Within hybrid DFT (HSE06), tetragonal Al6 Co3 Pt1 Ru2 [P4/mmm, #123] is found to have a calculated energy gap of 0.00 eV.
Within PET-MAD-S 1.6 (machine-learned potential), tetragonal Hg3 Mg2 Se5 [I$\bar{4}$m2, #119] is found to have a V/N of 28.3 Å^3/atom.
tetragonal Co2 Ge2 Y1 [I4/mmm, #139] was studied in DFT (r2SCAN), where its V/N equals 15.5 Å^3/atom.
An ultrathin sheet of S1 Se1 Ta1 was studied in DFT (LDA) (remark: doubtful), where its work function φ equals 5.93 eV.
GaAl4N5 [I4/m] (-4.5% uniaxial strain along [100], other dimensions held) was studied in mTASK, where its hole effective mass m$_{h}$* harmonically averaged over directions equals 0.589 m0.
Mo3NbSe8 [P-6m2] was studied in MS-PBEl, where its electronic density of states near the Fermi level (within about 0.4 eV) equals 0.229 states/eV per atom.
trigonal La3 O9 Sc2 Y1 [P3m1, #156] (on the lattice of La3YLu2O9) was studied in HSEsol, where its calculated E$_{g}$^dir equals 4.986 eV.
hexagonal B2 Mn1 [P6/mmm, #191] (+2.4% uniaxial strain along [0001], other dimensions held) was studied in DFT (LDA), where its magnetization M equals 0.00 μ_B/atom. Measurements on unstrained B2 Mn1 (AlB2 type, P6/mmm) find a saturation moment per atom of 0.0833 μB (bulk magnetic measurements).
Within DFT (r2SCAN), La4Ni3O8 [I4/mmm] (at 4 GPa) is found to have a cell length a of 3.906 Å, a unit-cell edge length c of 25.94 Å, a density ρ of 7.211 g/cm^3, a nearest-neighbor distance averaged over all atoms of 2.129 Å, a minimum first-shell distance around Ni of 1.953 Å and a d$_{max}$ from Ni to its first coordination shell of 1.954 Å. As measured, La4Ni3O8 (I4/mmm) at ambient pressure has a = 3.963, c = 26.037 Å (15 K, neutron powder diffraction).
SiN2 [Pa-3] (+1.2% biaxial strain in the (001) plane) was studied in DFT (PBEsol), where its V/N equals 7.5 Å^3/atom.
Within PET-OMat-S (machine-learned potential), orthorhombic Ge4 Li4 Y3 [Immm, #71] is found to have an E$_{f}$ of -0.69 eV/atom.
Within DFT (r2SCAN), tetragonal Bi1 Ca1 F1 Se2 [P4/nmm, #129] is found to have a hole effective mass m$_{h}$* harmonically averaged over directions of 0.175 m0 and a median energy of optical transitions of 2.216 eV.
Within DFT (PBEsol), orthorhombic Ag2 Cl3 Li1 [Cmmm, #65] (remark: doubtful: it relaxed to a cell whose proportions differ from the given one's by over 8%) is found to have a static dielectric constant κ of 40.7.
Within DFT (r2SCAN), rhombohedral Co4 Cu3 Ni1 [R$\bar{3}$m, #166] is found to have an electronic density of states near the Fermi level (within about 0.2 eV) of 0.794 states/eV per atom, a spin polarization around the Fermi energy of -63.55 % and a maximum spin magnetic moment on a single atom of 1.931 Bohr magnetons.
hexagonal Co1 Ge1 Re1 [P$\bar{6}$2m, #189] (on the lattice of MnCoGe) was studied in DFT (LDA), where its magnetization M equals 0.00 μ_B/atom.
rhombohedral Hf2 Mn3 Re1 [R$\bar{3}$m, #166] was studied in DFT (r2SCAN), where its polycrystalline shear wave velocity equals 2.667 km s⁻¹ and its Debye characteristic temperature from elastic data equals 356.6 K.